Within GGA-PBE, ScAlN2 (R-3m, no. 166) ((0001) biaxial strain, ε = +2%) is found to have a CBM effective mass of 0.36 m_0.

Within GGA-PBE, Ta3NbCo8 (R3m, no. 160) (ferromagnetic configuration) is found to have a magnetic moment of 0.19 μ_B/atom.

Within GGA-PBEsol, SrCaPd4As4 (C2/m) is found to have a ΔEf of -0.78 eV per atom.

A sheet of VSnSe4 (+1% uniaxial strain along a shortest lattice vector) was studied in GGA-PBE, where its work function equals 5.41 eV.

A freestanding sheet of Al2SeS (-1% equibiaxial in-plane strain) was studied in GGA-PBE, where its orientationally averaged effective hole mass (harmonic average) equals 2.568 m_0, its elastic strain energy equals 1.911 meV/atom and its average in-plane stress (tensile positive) equals -1.017 N/m.

ThSbTe (P4/nmm, no. 129) was studied in SevenNet-0 (machine-learned potential), where its B0 equals 64 GPa.

Within GGA-PBEsol, MgCd3S4 (R3m, no. 160) (uniaxial strain ε = +1.6% along [0001]) is found to have an elastic strain energy of 1.218 meV/atom and a longitudinal stress in uniaxial tension (+) or compression (−) of 1.123 GPa.

Nb2MoRu9 (P4/mmm, no. 123) was studied in PET-OMat-S (machine-learned potential), where its B0 equals 262 GPa.

Within GFN1-xTB (tight binding), SnGe9Si2 (P3m1, no. 156) ((0001) biaxial strain, ε = -1.2%) is found to have a V/N of 24.2 Å³ per atom.

CoGe2 (Cmce, no. 64) ((001) biaxial strain, ε = -0.5%) was studied in GGA-PBEsol, where its cell length a equals 10.71 Å, its unit-cell parameter b equals 5.559 Å, its c lattice constant equals 5.609 Å, its mass density equals 8.118 g/cm3, its mean nearest-neighbor separation equals 2.435 Å and its d_min(Co–first shell) equals 2.431 Å. In experiments on unstrained CoGe2 (face-centered orthorhombic), the density is 7.5 g/cm³.

Within SevenNet-l3i5 (machine-learned potential), MgZnGe2O6 (R3, no. 146) (remark: without LO-TO splitting) is found to have a maximum zone-center phonon frequency (no LO-TO splitting) of 659 1/cm.

Within GGA-PBE, A-type Lu2O3 ((0001) biaxial strain, ε = -1.5%) is found to have a theoretical energy gap of 3.96 eV. In the lab, unstrained Lu2O3 (Ia-3) shows a band gap of 5.5 eV (optical edge).

Ga3SbAs2 (P3m1, no. 156) was studied in r²SCAN, where its B0 equals 65 GPa.

Within SevenNet-0 (machine-learned potential), GeSi2N4 (P21/m, no. 11) ((001) biaxial strain, ε = -1%) is found to have an elastic strain energy of 2.734 meV/atom and an average in-plane stress (σxx + σyy)/2 (tensile > 0) of -3.912 GPa.

MgLi2 (Fd-3m, no. 227) (ε_biax = +2% in the (001) plane, all other strains zero) was studied in GGA-PBEsol (remark: without LO-TO splitting), where its maximum zone-center phonon frequency (no LO-TO splitting) equals 475 1/cm.

Within GGA-PBEsol, AlPO4 (I-4, no. 82) (uniaxial strain ε = -1.2% along [110]) is found to have a theoretical energy gap of 5.76 eV. In experiments on unstrained AlPO4 (phase not stated), the optical gap is 8.1 eV.